DFT results

Compound; Symmetry; System; Theory; Formation energy per atom [eV atom⁻¹]; experiment
Cr1 Ni1 P2; P6_3/mmc; -; r2SCAN; -0.4; -
Co4 Y1; I4/mmm; -; r2SCAN; -0.1; -
Be2 Cu5 I9; P1; -; r2SCAN+rVV10; -0.3; -
Li2 Sn1 Te2; P-3m1; -; r2SCAN+rVV10; -0.8; -
C1 Nb2 Si3 Zr3; P6_3/mcm; -; PBE; -0.9; -
Bi2 Po3; R-3m; -; rev-vdW-DF2; -0.1; -
Ca1 Cs4 Sb2; R-3m; -; PBE; -0.4; -
HgSnF8; Cmmm; -; r2SCAN+rVV10; -1.8; -
Cs1 Ga1 S6 Sn2; P1; -; r2SCAN+rVV10; -0.8; -
Co6 H2 Mn1 Zn1; Fm-3m; -; PBE; 0.1; -
O3-NaCrO2; -; -; HSE06; -2.2; formation enthalpy -876.5 kJ/mol (hexagonal, 298 K)
B4 Ca2 Co3 Ni3; P6/mmm; -; r2SCAN; -0.3; -
Be1 Co4 Sc2 Si1; R-3m; -; PBE; -0.4; -
Te3 Y2; Cmcm; NSP calculation; r2SCAN+rVV10; -1.6; -
La1 Sb2; Cmce; -; r2SCAN+rVV10; -1.0; formation enthalpy -276 kJ/mol (300 K, direct-reaction isoperibol calorimetry)
Mn2 Rh1; Pnma; -; r2SCAN; -0.4; -